According to HSE, Sr3Ga2As4 (C2/c) (-0.8% biaxial strain in the (100) plane) has a lattice constant a of 13.64 Å, a lattice constant b of 10.44 Å, a lattice constant c of 6.773 Å, a density of 4.835 g/cm³, a mean distance to the nearest neighbour of 2.676 Å and a shortest distance from Ga to its first shell of neighbours of 2.465 Å. As measured, unstrained Sr3Ga2As4 (C2/c) has a density of 4.847 g/cm³ (single crystal, 200 K, calculated from X-ray cell). At the r²SCAN level, Ga2Al6N4Sb3As (Cm) (+1.5% uniaxial strain along [010]) shows a lattice constant a of 12.91 Å, a lattice constant b of 8.346 Å, a lattice constant c of 6.255 Å, a density of 4.483 g/cm³, a mean distance to the nearest neighbour of 2.147 Å and a shortest distance from Sb to its first shell of neighbours of 2.701 Å. According to r²SCAN, monoclinic YScTaNbO8 (P2) (+2% uniaxial strain along [100]) has a lattice constant a of 5.085 Å, a lattice constant b of 5.582 Å, a lattice constant c of 5.150 Å, a density of 6.098 g/cm³, a mean distance to the nearest neighbour of 1.963 Å and a shortest distance from Y to its first shell of neighbours of 2.210 Å. At the r²SCAN level, tetragonal Rb2VBr5 (I4mm) (-1.6% uniaxial strain along [001]) shows a lattice constant a of 7.908 Å, a lattice constant c of 9.323 Å, a density of 3.540 g/cm³, a mean distance to the nearest neighbour of 2.753 Å, a shortest distance from V to its first shell of neighbours of 2.344 Å and a longest distance from V to its first shell of neighbours of 2.519 Å. At the r²SCAN level, orthorhombic In3Ga2As3Sb2 (Imm2) (+3% uniaxial strain along [010]) shows a lattice constant a of 4.321 Å, a lattice constant b of 4.469 Å, a lattice constant c of 30.09 Å, a density of 5.443 g/cm³, a mean distance to the nearest neighbour of 2.626 Å and a shortest distance from Ga to its first shell of neighbours of 2.526 Å. According to PBE+U, monoclinic Cs2Fe3ZrF12 (C2/m) has a lattice constant a of 13.13 Å, a lattice constant b of 7.603 Å, a lattice constant c of 7.935 Å and a β of the conventional cell of 123.5 °. At the r²SCAN level, Mn2CoGe (F-43m) (remark: doubtful: the run may have ended in a false, metastable or unconverged electronic or spin state) shows a lattice constant a of 5.952 Å, a density of 7.604 g/cm³, a mean distance to the nearest neighbour of 2.577 Å, a shortest distance from Co to its first shell of neighbours of 2.577 Å and a longest distance from Co to its first shell of neighbours of 2.577 Å. Experiment gives it a = 5.8 Å (polycrystal, powder XRD). At the r²SCAN level, rhombohedral Y5P4Sb (R-3m) (-1.5% biaxial strain in the (10-10) plane) shows a lattice constant a of 4.076 Å, a lattice constant c of 49.96 Å, a density of 4.845 g/cm³, a mean distance to the nearest neighbour of 2.830 Å, a shortest distance from Y to its first shell of neighbours of 2.792 Å and a longest distance from Y to its first shell of neighbours of 3.057 Å. According to HSE06+D3, triclinic C6H6N4O2 (P-1) (+1.5% biaxial strain in the (001) plane) has a lattice constant a of 5.095 Å, a lattice constant b of 7.146 Å, a lattice constant c of 9.970 Å, a density of 1.642 g/cm³, a mean distance to the nearest neighbour of 1.149 Å and a shortest distance from N to its first shell of neighbours of 1.010 Å. In experiments on C6H6N4O2 (P-1), a = 5.025, b = 7.098, c = 10.12 Å (single crystal, 153 K, single-crystal diffraction, on the paper's own axes). According to r²SCAN, tetragonal PdIn5 (P4/mmm) (+0.75% uniaxial strain along [110]) has a lattice constant a of 4.628 Å, a lattice constant c of 7.052 Å, a density of 7.481 g/cm³, a mean distance to the nearest neighbour of 2.831 Å, a shortest distance from In to its first shell of neighbours of 2.789 Å and a longest distance from In to its first shell of neighbours of 3.288 Å. According to r²SCAN, trigonal Si4GeSn3 (P3m1) (+0.8% biaxial strain in the (0001) plane) has a lattice constant a of 4.199 Å, a lattice constant c of 13.62 Å, a density of 4.318 g/cm³, a mean distance to the nearest neighbour of 2.516 Å, a shortest distance from Ge to its first shell of neighbours of 2.529 Å and a longest distance from Ge to its first shell of neighbours of 2.675 Å. According to r²SCAN, monoclinic PbTi3O7 (P21/m) (-3% uniaxial strain along [010]) has a lattice constant a of 6.683 Å, a lattice constant b of 3.700 Å, a lattice constant c of 10.94 Å, a density of 5.753 g/cm³, a mean distance to the nearest neighbour of 1.902 Å and a shortest distance from Ti to its first shell of neighbours of 1.772 Å. As measured, unstrained PbTi3O7 (monoclinic, P21/m) has a density of 5790 kg/m³. At the r²SCAN level, K2PdS2 (Cmc21) shows a lattice constant a of 3.624 Å, a lattice constant b of 11.57 Å, a lattice constant c of 11.88 Å, a density of 3.316 g/cm³ and a mean distance to the nearest neighbour of 2.700 Å. At the HSE06+D3 level, triclinic C20H16Br2 (P-1) (+1.6% biaxial strain in the (001) plane) shows a lattice constant a of 4.530 Å, a lattice constant b of 7.599 Å, a lattice constant c of 12.35 Å, a density of 1.670 g/cm³, a mean distance to the nearest neighbour of 1.180 Å and a shortest distance from H to its first shell of neighbours of 1.082 Å. At the r²SCAN level, orthorhombic Cu2CdSnSe4 (copper cadmium tin selenide) (Fmm2) shows a lattice constant a of 8.280 Å, a lattice constant b of 8.285 Å, a lattice constant c of 11.47 Å, a density of 5.691 g/cm³ and a mean distance to the nearest neighbour of 2.472 Å. As measured, Cu2CdSnSe4 (tetragonal, I-42m) has a density of 5.78 g/cm³ (calculated from lattice parameters, X-ray). According to r²SCAN, triclinic CoRh3Bi4P4 (P1) (-3% biaxial strain in the (100) plane) has a lattice constant a of 6.369 Å, a lattice constant b of 6.143 Å, a lattice constant c of 6.168 Å, a density of 9.986 g/cm³, a mean distance to the nearest neighbour of 2.390 Å and a shortest distance from P to its first shell of neighbours of 2.216 Å. According to r²SCAN, rhombohedral Ni5CuSb2 (R-3m) (R-3m order with 100% unlike pairs) has a lattice constant a of 4.162 Å, a lattice constant c of 20.47 Å, a density of 9.743 g/cm³ and a mean distance to the nearest neighbour of 2.536 Å. At the r²SCAN level, La2Ni4ZnGa3 (P-4m2) shows a lattice constant a of 4.227 Å, a lattice constant c of 9.666 Å, a density of 7.568 g/cm³, a mean distance to the nearest neighbour of 2.573 Å, a shortest distance from Zn to its first shell of neighbours of 2.458 Å and a longest distance from Zn to its first shell of neighbours of 2.458 Å. At the HSE06+D3 level, monoclinic C3H9ClSi (P21/m) (+3% biaxial strain in the (100) plane) shows a lattice constant a of 6.183 Å, a lattice constant b of 7.850 Å, a lattice constant c of 6.757 Å, a density of 1.101 g/cm³, a mean distance to the nearest neighbour of 1.218 Å and a shortest distance from Cl to its first shell of neighbours of 2.099 Å. Experimentally, C3H9ClSi (P21/m) has a = 6.292, b = 7.735, c = 6.745 Å (single crystal, 157 K, single-crystal X-ray diffraction, on the paper's own axes). At the GGA-PBEsol level, BaCdAsF (P4/nmm) (+1.5% uniaxial strain along [001]) shows a lattice constant a of 4.369 Å, a lattice constant c of 9.594 Å, a density of 6.231 g/cm³, a mean distance to the nearest neighbour of 2.708 Å, a shortest distance from Ba to its first shell of neighbours of 2.646 Å and a longest distance from Ba to its first shell of neighbours of 2.646 Å. In experiments on unstrained BaCdAsF (P4/nmm), a = 4.401 Å (powder). According to r²SCAN, orthorhombic BaNb2O6 (barium metaniobate) (Pmma) (-1.2% biaxial strain in the (001) plane) has a lattice constant a of 10.38 Å, a lattice constant b of 3.876 Å, a lattice constant c of 6.209 Å, a density of 5.572 g/cm³, a mean distance to the nearest neighbour of 2.050 Å and a shortest distance from Ba to its first shell of neighbours of 2.780 Å. Measurements on unstrained BaNb2O6 (phase not stated) find a density of 5.44 g/cm³. At the HSE level, chalcopyrite copper aluminum telluride (-2.25% uniaxial strain along [001]) shows a lattice constant a of 6.124 Å, a lattice constant c of 11.74 Å, a density of 5.217 g/cm³, a mean distance to the nearest neighbour of 2.609 Å, a shortest distance from Cu to its first shell of neighbours of 2.604 Å and a longest distance from Cu to its first shell of neighbours of 2.604 Å. As measured, unstrained CuAlTe2 (chalcopyrite, I-42d) has a = 5.976, c = 11.8 Å (298 K) and a density of 5.5 g/cm³. At the r²SCAN level, Sc8Fe3RuPd4 (I4/mmm) (at 3 GPa) shows a lattice constant a of 6.382 Å, a lattice constant c of 12.70 Å, a density of 6.767 g/cm³, a mean distance to the nearest neighbour of 2.720 Å, a shortest distance from Sc to its first shell of neighbours of 2.683 Å and a longest distance from Sc to its first shell of neighbours of 3.383 Å. According to GGA-PBEsol, trigonal BaTaCoO6 (P312) (spins parallel) has a lattice constant a of 5.117 Å, a lattice constant c of 5.671 Å, a density of 6.111 g/cm³ and a mean distance to the nearest neighbour of 1.955 Å.